First-principles data

Formula, Symmetry, System, Theory, Remark, Result, measured
MgCdZn2O4 (11-20), "P3m1, #156", 8.4 Å film, MACE-MPA-0 (machine-learned potential), -, surface energy per unit area 0.8 J m⁻², -
Ca3La3Pb2, R-3m, "neutral Pb vacancy (site 2 of 2), 32-atom cell, from the pure elements", r²SCAN, -, ΔE_f 3.6 eV, -
SnSi5 (010), "Imm2, #44", "5.9 Å film, hydrogen-capped", WC, -, CBM depth below vacuum 3.1 eV, -
Sc2In3AlN6, "Pm, #6", "neutral vacancy on the Sc sublattice (VSc) (site 1 of 2), 24-atom cell, from the pure elements", r²SCAN, -, ΔE_f 8.9 eV, -
Ga4PAs2Sb, "Cm, #8", -, PET-OMAD-S (machine-learned potential), -, lowest optical-branch frequency at the BZ center (negative for an imaginary mode) 50.23 cm-1, -
HfNbCN (11-20), "R3m, #160", 9.4 Å film, rev-vdW-DF2, -, work function 3.7 eV, -
SnTiO4, "Pmmm, #47", -, MACE-MPA-0 (machine-learned potential), -, G_H 90.38 GPa; Young's modulus E in the Hill approximation 233.6 GPa, -
AlB5N6, "P31m, #157", -, PBE+D3(BJ), -, computed max. energy gap near E_F 5.153 eV; computed energy gap between occupied and unoccupied states 5.153 eV, -
Cr2In (110), "I4/mmm, #139", 10.6 Å film, r²SCAN, -, electronic density of states near the Fermi level (within about 0.2 eV) 0.860 states/eV per atom, -
Au, -, -, DFT-LDA, -, volume per atom 17 Å³/atom, volume = 16.96 Å³/atom (diffraction)
Cu2Sb, "P4/nmm, #129", -, GGA-PBEsol, -, unit-cell edge length a 3.959 Å; c-axis length 6.056 Å, "a = 3.99, c = 6.09 Å (Cu2Sb type)"
defect chalcopyrite ZnGa2Te4, -, -, PET-OMAD-S (machine-learned potential), -, volume per atom 30 Å³/atom, -
Al3In3S7, "Pm, #6", -, optB88-vdW, doubtful: it includes the strain energy of another functional's geometry, E_f -0.9 eV/atom, -
B31 MnP (001), -, 11.7 Å film, MS2, -, computed band gap E_g 0.0 eV, "bulk MnP (Pnma): band gap = 0 eV (a metal, no gap)"
Mg2SnSiN4, I-4, "(100) surface, 11.8 Å film", GGA-PBE, -, work function 5.3 eV, -
Zn2SSe, P3m1, "(11-20) surface, 7.8 Å film", GGA-PBEsol, -, ionization potential (IP) 6.0 eV, -
BiSbTe3, "P2/m, #10", "free-standing 2D crystal, 1 layer", optB88-vdW, -, hole effective mass (harmonic mean over directions) 0.223 m0, -
Ga3AlAs3Sb, P3m1, "(11-20) surface, 4.1 Å film", GGA-PBE, -, mean nearest-neighbour distance 2.462 Å; film thickness (nucleus to nucleus) 2.961 Å; shortest interatomic distance 2.428 Å, -
Ge4Te3S, "Pm-3m, #221", -, MS2, -, volume per atom 24 Å³/atom, -
diopside (CaMgSi2O6), "C2/c, #15", -, HSE06@PBE, -, computed band gap E_g 7.3 eV, -
Pt2Mo-type VNi2 (001), "Immm, #71", 11.1 Å film, r²SCAN, -, electronic density of states near the Fermi level (within about 0.2 eV) 1.123 states/eV per atom, -
MgAl2N2 (11-20), "R-3m, #166", 4.5 Å film, HSE, -, computed minimum direct energy gap 0.922 eV, -
Mo3NbV2S12, -, free-standing 2D crystal, GGA-PBE, -, E_f -0.9 eV/atom, -
SnGeSi2O8, "C2, #5", -, SevenNet-0 (machine-learned potential), -, B_0 18 GPa, -